Computed values

HSEsol predicts that monoclinic Sr₂Ti₃O₈ (C2/m, #12) has a net magnetic moment μ of 0.00 Bohr magnetons per atom.
r²SCAN, from the optical spectrum gives monoclinic Tb₃Pt₄Ga₇ (C2/m, #12) a Drude plasma frequency of 3.72 eV.
G0W0 from r²SCAN, with spin-orbit coupling where it matters, averaged at 300 K, over all directions predicts that WZ InAs has an avg. mh* at the G0W0 level of 0.495 mₑ. Experimentally, InAs (F-43m) has a hole mass of 0.4 m_e (single value).
HSE06 predicts that orthorhombic GdGaO₃ (Pnma, #62) has a theoretical bandgap energy of 5.71 eV.
r²SCAN+rVV10 predicts that hexagonal NaSrAs (P6̄2m, #189) has a shear modulus G of 30 GPa and a Young's modulus E of 72 GPa.
phonons at Γ and the response to a field (r²SCAN) gives Al2CO (R-3m) a static dielectric constant used in AMSET of 14.5 and an effective polar phonon energy of 90 meV.
r2SCAN gives the (110) surface of Zn(N3)2 (C2) (remark: may be polar) a surface formation energy of 0.38 J m⁻².
HSE06 predicts that wurtzite-stannite Cu₂ZnGeS₄ (Pmn2₁, #31) has an average volume per atom of 18.9 Å³ per atom.
r²SCAN+rVV10 predicts that triclinic Bi₃TaO₇ (P1̄, #2) has a theoretical minimum direct band gap of 3.30 eV.
r²SCAN+U predicts that orthorhombic In₂VO₅ (Pnma, #62) has a frequency of the lowest-lying optic mode at the zone centre of 72 cm^-1.
perturbation theory (r²SCAN) predicts that monoclinic Sn₂SiSe₆ (C2/c, #15) has an ε_inf specified in the AMSET settings of 6.8.
optB86b-vdW gives rhombohedral BiSb₃Te₆ (R3m, #160) a D_calc of 6.71 g cm⁻³ and an energy above the convex hull of competing phases of -1 meV/atom.
r²SCAN+rVV10 predicts that tetragonal BaTiN₂ (P4/nmm, #129) has a maximum acousto-optical figure of merit n⁶p²/(ρv³) for longitudinal sound waves of 22.81 10⁻¹⁵ s³/kg, a max. Brillouin FOM (n⁷p²/ρv) of 608.2 10⁻⁹ m² s/kg, an orientation-averaged dn/dp of 7.10 10⁻³ per GPa and a largest stress-optical coefficient of 14.6 per TPa.
r2SCAN predicts that 3R-CuAlO₂ has a ΔEf of -2.30 eV atom⁻¹.
r²SCAN, with independent particles gives tetragonal CaAu₄Cd₂ (I4/mmm, #139) a film extinction coefficient at 365 nm of 2.23 and a film refractive index at 365 nm of 1.33.
r²SCAN+rVV10 gives orthorhombic BaAg₂SnS₄ (I222, #23) a largest principal value of the r2SCAN BTE lattice thermal conductivity tensor at 300 K of 1.02 W/mK.
AMSET without the carriers' screening of phonons (r²SCAN's bands fitted to HSE06's, with spin-orbit coupling) predicts that hexagonal CdSe has a relative contribution of polar optical phonons to electron scattering in the pure crystal at 300 K of 97 %, a thermoelectric power factor (PF) anisotropy ratio, best/worst axis, with electron doping optimised for the best axis (AMSET, T = 300 K) of 1.1, a peak n-type thermoelectric power factor S²σ at 300 K along the most favorable axis, from AMSET of 2.7 μW/(cm K²), an AMSET n-type conductivity at 300 K for n = 10¹⁹ cm⁻³ of 359 S/cm and an electron mobility at n = 10¹⁹ cm⁻³ and 300 K (AMSET) of 224 cm2/V·s.
r2SCAN gives Ti3GeN (Cmcm) a ΔEf of -1.27 eV atom⁻¹.
HSE06+D3 gives chalcopyrite CdSiP₂ a net magnetic moment μ of 0.00 Bohr magnetons per atom.
r2SCAN predicts that orthorhombic Ta₃WB₄ (Amm2, #38) has a shear modulus G of 224 GPa and a Young's modulus E of 544 GPa.
r2SCAN predicts that trigonal ZnAlPS (P3m1, #156) has a net magnetic moment μ of 0.00 Bohr magnetons per atom.
r2SCAN predicts that monoclinic La₂Ni₅B₄ (C2/m, #12) has an average volume per atom of 12.6 Å³ per atom. In experiments on it, the volume is 12.73 Å³/atom (diffraction).
vdW-DF-cx gives orthorhombic SrCaSi (Pnma, #62) an average volume per atom of 29.4 Å³ per atom. Experimentally, SrCaSi (Pnma) has a volume of 30.63 Å³/atom (diffraction).
r²SCAN+rVV10 predicts that orthorhombic LaY₂TaO₇ (Cmcm, #63) has a maximum acousto-optical figure of merit n⁶p²/(ρv³) for longitudinal sound waves of 0.56 10⁻¹⁵ s³/kg, a max. Brillouin FOM (n⁷p²/ρv) of 48.0 10⁻⁹ m² s/kg, an orientation-averaged dn/dp of 0.87 10⁻³ per GPa and a largest stress-optical coefficient of 4.67 per TPa.
r2SCAN predicts that a (110)-oriented cubic HfTaRe₂ surface (Fm3̄m, #225) has an E_vac − EF of 4.58 eV.
PBEsol, with HSE06's band energies predicts that spinel CdSc₂S₄ has an acoustic phonon contribution to electron resistivity (to the nearest 5%) of 0.00 %, an electron transport relaxation time τe of 34 fs, an electron mobility along the highest-mobility axis (full matrix elements) of 180 cm2/V·s, an absolute value of the Seebeck coefficient S at n = 10¹⁸ cm⁻³ (n-type, same model) of 290 uV/K, a m*_DOS (electrons, HSE06 bands) of 0.30 mₑ and an electron mobility weighted by the density-of-states effective mass to the power 3/2 of 31 cm2/V·s.
r2SCAN predicts that the (110) surface of Heusler Rh2MnSn (Fm-3m) has an E_vac − EF of 4.59 eV.
r2SCAN predicts that tetragonal Zr₂TcIn (P4/mmm, #123) has an e-ph-limited resistivity at 300 K, minimised over current direction of 31.35 μΩ-cm.
optB86b-vdW predicts that monoclinic YCBr (C2/m, #12) has an average volume per atom of 21.5 Å³ per atom.
r2SCAN predicts that rhombohedral CsNi₄Sb₂ (R3̄m, #166) has a bulk modulus B of 63 GPa.
r²SCANh predicts that Ca2SiB2O7 (P-421m) has an electronic dielectric constant of 2.92, a frequency of the lowest-lying optic mode at the zone centre of 156 cm^-1 and a highest Γ-point phonon frequency including LO–TO splitting of 1358 cm^-1.
r2SCAN predicts that tetragonal La₂SnSe (I4₁/amd, #141) has a ΔEf of -1.60 eV atom⁻¹.